| formula | symmetry | system | method | remark | average volume per atom [A^3/atom] | expt. |
|---|---|---|---|---|---|---|
| C$_5$H$_9$NSe$_3$S | #1 | - | MACE-MPA-0+D3(BJ) (machine-learned potential) | - | 14.1 | - |
| LaZrPt2Ge2 | P-3m1 | - | DFT-PBEsol | - | 19.6 | - |
| Ba$_5$Ga | #123 | - | DFT-r2SCAN | - | 54.5 | - |
| beta-MnO$_2$ | #136 | - | DFT-PBEsol | - | 9.0 | volume = 9.21 Å³/atom (diffraction) |
| SSiZr | #129 | (110) in-plane biaxial strain of -3% | WC | - | 15.8 | unstrained SSiZr (P4/nmm): volume = 16.95 Å³/atom (diffraction) |
| Au$_4$Mg$_3$Ta | #123 | - | DFT-r2SCAN | - | 17.4 | - |
| In4AlN4As | R3m | +1.2% uniaxial strain along [0001] | SG4 | - | 16.3 | - |
| Ag5Ni3 | P2/m | - | MACE-MPA-0 (machine-learned potential) | - | 15.4 | - |
| Ni$_3$O$_4$Sr | #123 | - | DFT-PBEsol | doubtful | 12.8 | - |
| Nb$_5$Ni$_3$ | #123 | - | DFT-PBEsol | - | 14.7 | - |
| C$_4$H$_5$NO$_4$S | #2 | (001) in-plane biaxial strain of +4.5% | r2SCAN+rVV10 | - | 10.2 | unstrained C4H5NO4S (P-1): volume = 10.29 Å³/atom (150 K, diffraction) |
| Cu$_4$Se$_6$SnZr | #8 | - | DFT-PBEsol | - | 22.7 | - |
| MoP$_2$ | #36 | - | DFT-PBEsol | - | 14.3 | - |
| BeHg$_2$Te$_4$Zn | #160 | - | DFT-PBEsol | - | 29.7 | - |
| AlCoGe | #74 | - | DFT-r2SCAN | - | 14.5 | - |
| Ni$_3$Ti$_2$V | #166 | uniaxially strained by +1% along [1-100] | MEAM (force field) | - | 13.9 | - |
| Co$_2$GeMn | #225 | (111) in-plane biaxial strain of -2% | DFT-HSE06 | - | 11.4 | - |
| Cu$_4$S$_6$SiSn | #8 | - | PET-OMat-S (machine-learned potential) | - | 19.1 | - |
| CoFe$_4$NiPd$_2$ | #139 | (001) in-plane biaxial strain of +1.2% | DFT-PBEsol | - | 12.2 | - |
| GeSi$_3$Ta$_3$Zr | #6 | - | vdW-DF-cx | - | 16.1 | - |
| N$_2$Sr$_3$ | #12 | uniaxially strained by -1.5% along [100] | DFT-PBEsol | - | 20.8 | - |
| Ge$_2$NbSi$_2$Ti | #5 | uniaxially strained by -1.6% along [010] | DFT-PBEsol | - | 14.7 | - |
| Ti5Al | Cmmm | -0.8% biaxial strain in the (001) plane | DFT-r2SCAN | - | 16.7 | - |
| CoCu$_5$Pt$_2$ | #139 | - | MACE-MPA-0 (machine-learned potential) | - | 12.9 | - |